{"formula": "hexagonal Na2AgAuS2", "sg": "P-6m2", "xc": "LDA", "volume [Å^3/atom]": 19.3}
{"formula": "rhombohedral vanadium disulfide", "sg": "R-3m", "xc": "rev-vdW-DF2", "volume [Å^3/atom]": 16.9}
{"formula": "cubic carbon dioxide", "sg": "Pa-3", "case": "uniaxial strain ε = -1.5% along [110]", "xc": "r2SCAN+D3(BJ)", "remark": "doubtful", "hole effective mass mh* harmonically averaged over directions [m_e]": 4.175}
{"formula": "CaAu4In2", "sg": "I4/mmm", "case": "-3% biaxial strain in the (100) plane", "xc": "PET-OMat-S (machine-learned potential)", "strain energy [meV atom⁻¹]": 12.13, "avg. in-plane stress (+ = tension) [GPa]": -3.361}
{"formula": "cubic CsBaP", "sg": "F-43m", "xc": "LDA", "hole effective mass mh* harmonically averaged over directions [m_e]": 0.791, "Hill shear modulus [GPa]": 6.33, "VRH-averaged elastic modulus E [GPa]": 17.52, "C11 [GPa]": 43.12, "C12 [GPa]": 15.83}
{"formula": "tetragonal TiSnN2H2", "sg": "P4mm", "xc": "LDA", "volume [Å^3/atom]": 10.2}
{"formula": "orthorhombic KCO2H", "sg": "Cmcm", "case": "biaxially strained by +2% in the (100) plane", "xc": "HSE06", "a [Å]": 5.848, "unit cell dimension b [Å]": 7.003, "lattice constant c [Å]": 7.189, "ρ [g/cm3]": 1.898, "mean nearest-neighbour distance [Å]": 1.519, "shortest K–neighbor distance in the first coordination shell [Å]": 2.863}
{"formula": "orthorhombic Ni5Cu3", "sg": "Cmmm", "xc": "LDA", "DOS near EF (about ±0.2 eV) [states/eV per atom]": 1.348, "spin polarization P close to the Fermi level [%]": -39.29, "maximum local spin moment [μ_B]": 0.383}
{"formula": "orthorhombic AgCNS", "sg": "Pnnm", "xc": "HSE06", "calculated minimum direct band gap [eV]": 3.468, "median optical transition energy E_med [eV]": 8.134}
{"formula": "Zr3O", "sg": "P6322", "case": "+1.5% biaxial strain in the (11-20) plane", "xc": "BEEF-vdW", "volume [Å^3/atom]": 18.4, "experimental value": "unstrained Zr3O (R-3c): volume = 17.83 Å³/atom (diffraction)"}
{"formula": "orthorhombic sulfuryl chloride", "sg": "Fdd2", "case": "at p = 2 GPa", "xc": "ωB97X", "calculated minimum direct band gap [eV]": 11.19}
{"formula": "Hf3Ni4", "sg": "I4/mmm", "xc": "AM05", "remark": "doubtful: it includes the strain energy of another functional's geometry", "formation energy per atom [eV atom⁻¹]": -0.35}